compound	symmetry	system	theory	remark	result	measured
TaMoS4	C2/m	+3% uniaxial strain along [010]	PBE+D3(BJ)	doubtful	electronic density of states near the Fermi level (within about 0.4 eV) 0.425 states/eV per atom	-
FePb2TaO6	Pmna	-	DFT (PBEsol)	not the ground state	electronic density of states near the Fermi level (within about 0.4 eV) 0.250 states/eV per atom; spin polarisation in the vicinity of the Fermi level -40.89 %; maximum site-projected spin moment 3.309 μB	FePb2TaO6 (alloy, R3m): ordered moment = 3.08 μB (for Fe, 10 K, neutron powder diffraction)
TiTa2Nb3N6	Cm	+6.75% shear strain between [001] and [010]	DFT (PBEsol)	-	electronic density of states near the Fermi level (within about 0.4 eV) 0.367 states/eV per atom; elastic strain energy 25.55 meV/atom; tangential stress 11.61 GPa	-
Sr3MgFe2O6	P4/mmm	-	DFT (PBE)	-	electronic density of states near the Fermi level (within about 0.4 eV) 0.285 states/eV per atom; spin polarisation in the vicinity of the Fermi level -67.39 %; maximum site-projected spin moment 3.114 μB	-
SnPt3SSe7	P3m1	+0.8% biaxial strain in the (0001) plane	r2SCAN+rVV10	-	electronic density of states near the Fermi level (within about 0.4 eV) 0.172 states/eV per atom	-
Co3NiSi8	Pm-3m	-	LAK	-	electronic density of states near the Fermi level (within about 0.4 eV) 0.279 states/eV per atom	-
LaLuB6C6	R3m	-	PBE+D3	-	electronic density of states near the Fermi level (within about 0.4 eV) 0.209 states/eV per atom	-
HfNbTi2O8	Pmmm	+2% biaxial strain in the (001) plane	DFT (LDA)	-	electronic density of states near the Fermi level (within about 0.4 eV) 0.455 states/eV per atom	-
WTi2SnS8	C2/m	+1% uniaxial strain along [001]	GFN1-xTB (tight binding)	-	electronic density of states near the Fermi level (within about 0.4 eV) 0.585 states/eV per atom; elastic strain energy 0.296 meV/atom; uniaxial normal stress (compression negative) 0.718 GPa	-
TaSn4S10	P-3m1	-	rVV10	-	electronic density of states near the Fermi level (within about 0.4 eV) 0.175 states/eV per atom	-
CsCl-type MnPd	-	+2% uniaxial strain along [001]	DFT (PBEsol)	-	electronic density of states near the Fermi level (within about 0.4 eV) 0.570 states/eV per atom; maximum site-projected spin moment 3.756 μB; elastic strain energy -3.970 meV/atom; uniaxial normal stress (compression negative) -3.894 GPa	unstrained MnPd (P4/mmm): ordered moment = 4.4 μB (for Mn, neutron diffraction)
HfTaNb4N6	P3m1	-	DFT (PBE)	-	electronic density of states near the Fermi level (within about 0.4 eV) 0.242 states/eV per atom	-
TaWMo2Se8	P3m1	+2% biaxial strain in the (0001) plane, other dimensions held	optB88-vdW	-	electronic density of states near the Fermi level (within about 0.4 eV) 0.195 states/eV per atom	-
Fe3Co4PtPd4	Pmm2	-2.25% biaxial strain in the (010) plane	vdW-DF2	-	electronic density of states near the Fermi level (within about 0.4 eV) 0.793 states/eV per atom; spin polarisation in the vicinity of the Fermi level -59.88 %; maximum site-projected spin moment 2.921 μB	-
NbW2ReS8	Pmm2	-0.8% biaxial strain in the (010) plane	GFN1-xTB (tight binding)	doubtful: it relaxed to a cell whose proportions differ from the given one's by over 8%	electronic density of states near the Fermi level (within about 0.4 eV) 0.471 states/eV per atom; elastic strain energy 1.114 meV/atom; average in-plane stress (tensile positive) -1.418 GPa	-
TiV3O8	Pmm2	-	PW91	doubtful: the cells may differ in a second way, such as a distortion that only some of them made, so their differences needn't come from the stated change	electronic density of states near the Fermi level (within about 0.4 eV) 0.449 states/eV per atom; spin polarisation in the vicinity of the Fermi level 75.42 %	-
Fe3PtPd4Ni4	Pmm2	+0.75% shear strain between [100] and [010]	DFT (PBE)	-	electronic density of states near the Fermi level (within about 0.4 eV) 0.951 states/eV per atom; spin polarisation in the vicinity of the Fermi level -58.36 %; maximum site-projected spin moment 3.201 μB; elastic strain energy 0.236 meV/atom; tangential stress 0.782 GPa	-
Pt4Se5Te3	P3m1	+3% uniaxial strain along [1-100]	DFT (r2SCAN)	-	electronic density of states near the Fermi level (within about 0.4 eV) 0.291 states/eV per atom	-
HfW3O8	Immm	-	DFT (PBE)	-	electronic density of states near the Fermi level (within about 0.4 eV) 0.377 states/eV per atom	-
HfZrV2S8	P2/m	+2.25% shear strain between [010] and [100]	PBE+D3(BJ)	-	electronic density of states near the Fermi level (within about 0.4 eV) 0.490 states/eV per atom; spin polarisation in the vicinity of the Fermi level 67.98 %; maximum site-projected spin moment 1.051 μB; elastic strain energy 1.623 meV/atom; tangential stress 1.238 GPa	-
TiMo2N3	P-3m1	+2.25% shear strain between [0001] and [11-20]	DFT (PBE)	-	electronic density of states near the Fermi level (within about 0.4 eV) 0.403 states/eV per atom; elastic strain energy 4.023 meV/atom; tangential stress 5.692 GPa	-
Fe2Co6NiSi3	I4/mmm	-	vdW-DF-cx	-	electronic density of states near the Fermi level (within about 0.4 eV) 0.928 states/eV per atom; spin polarisation in the vicinity of the Fermi level -45.91 %; maximum site-projected spin moment 2.753 μB	-
TaNb3O8	Cmmm	+0.5% uniaxial strain along [001]	DFT (PBEsol)	-	electronic density of states near the Fermi level (within about 0.4 eV) 0.467 states/eV per atom; elastic strain energy 0.227 meV/atom; uniaxial normal stress (compression negative) 1.151 GPa	-
VMo3Ge4Si4	Imm2	+1.2% biaxial strain in the (001) plane	DFT (LDA)	-	electronic density of states near the Fermi level (within about 0.4 eV) 0.310 states/eV per atom	-